formula, space group, case, theory, remark, result, experimental value
perovskite RbCuF3, "I4/mcm, No. 140", -, r²SCAN, -, modulus of rigidity (G) 29 GPa; Young's modulus of elasticity 73 GPa, -
rhombohedral Ca3La7Ce3N13, "R3, No. 146", -, HSE, -, computed direct band gap 1.78 eV, -
orthorhombic BiSb2As, "Pmn21, No. 31", -, r2SCAN+rVV10, -, ΔHf 0.00 eV per atom, -
Rb2Na2Sn2Sb2BrCl, P-3m1, (10-14) surface, r2SCAN+rVV10, may be polar, γ_surf 0.43 J m⁻², -
GeTe2O8, C2/m, -, vdW-DF3-opt2, -, ΔHf -0.96 eV per atom, -
trigonal HgPtTe2Cl2, "P3121, No. 152", carriers: electrons, HSE06 with spin-orbit coupling where it matters, -, conduction-band effective mass 0.31 m_0, -
orthorhombic MgCu2Ge, "Pnma, No. 62", -, r²SCAN, -, ΔHf -0.09 eV per atom, -
rhombohedral Ca2Y6SbSe7, "R-3m, No. 166", -, r²SCAN, -, ΔHf -2.01 eV per atom, -
LaCu2BS4, P3121, -, r²SCAN, -, volume 17.8 Å³ per atom, -
rhombohedral Tl3TaS2, "R3m, No. 160", -, rev-vdW-DF2, -, total magnetic moment per atom 0.00 μB/atom, -
Zn3Al, R-3m, -, "r2SCAN, from the Fermi surface", -, average Drude plasma frequency 7.70 eV, -
orthorhombic HfTi2O6, "Pbcn, No. 60", (010)-oriented surface, r²SCAN, -, γ_surf 1.19 J m⁻², -
cubic NiCo2Te4, "Fd-3m, No. 227", -, r²SCAN, -, ΔHf -0.18 eV per atom, -
trigonal GaSi2Se, "P-3m1, No. 164", temperature: 300, HSE06+D3, -, c-axis lattice thermal conductivity at 300 K from the Boltzmann transport equation with HSE06 1.49 W m⁻¹ K⁻¹, -
orthorhombic Sr2Nb2O7, "Ima2, No. 46", -, r²SCAN, without LO-TO splitting, highest optical phonon frequency at Γ 867 1/cm, "Sr2Nb2O7 (Cmc21): highest zone-centre phonon = 864.9 cm⁻¹ (300 K, Raman scattering)"
trigonal Hg2Ta3Se6, "P3m1, No. 156", -, r2SCAN+rVV10, the magnetic order is undecided, maximum local moment m_max 0.39 μB; Js 0.08 T; magnitude of the spin polarization at the Fermi level 26 %; E(lowest non-FM order) − E(FM) -1 meV per magnetic atom, -
hexagonal V5CN4, "P-6m2, No. 187", -, GGA-PBEsol, -, calculated density 6.33 g/cm^3; decomposition energy ΔEd (compound minus competing phases) 83 meV/atom; density of states at the Fermi energy 0.44 per eV per atom, -
hexagonal Ni3Ga2Ge, "P-6m2, No. 187", -, GGA-PBEsol, -, total magnetic moment per atom 0.00 μB/atom, -
hexagonal ZrBe2, "P63/mmc, No. 194", -, r²SCAN, -, ΔHf -0.19 eV per atom, -
hexagonal TiNbS4, "P63/mmc, No. 194", -, r2SCAN+rVV10, -, ΔHf -1.37 eV per atom, -
Zr3B4S, P-6m2, -, r²SCAN, -, calculated density 6.02 g/cm^3; decomposition energy ΔEd (compound minus competing phases) 30 meV/atom; cohesive energy 6.83 eV per atom; density of states at the Fermi energy 0.11 per eV per atom, -
Ni2RhIr2, C2/m, "wavelength: 633, thickness: 10", r²SCAN, -, b* value 3; chroma 3; integrated solar absorptance A_sol of an optically flat surface 22 %; visible light transmittance of a film 10 nm thick 10 %; width of the energy window where the principal components of Re ε differ in sign 0.00 eV; difference in reflectivity between polarization directions at a wavelength of 633 nm 1 points, -
CoHf2NbS6, R-3, -, r²SCAN, -, maximum local moment m_max 1.80 μB; Js 0.00 T; magnitude of the spin polarization at the Fermi level 0.00 %, -
β-V2O5, -, -, r2SCAN+U+rVV10, -, volume 11.1 Å³ per atom, V2O5 (Pmmn): volume = 12.65 Å³/atom (diffraction)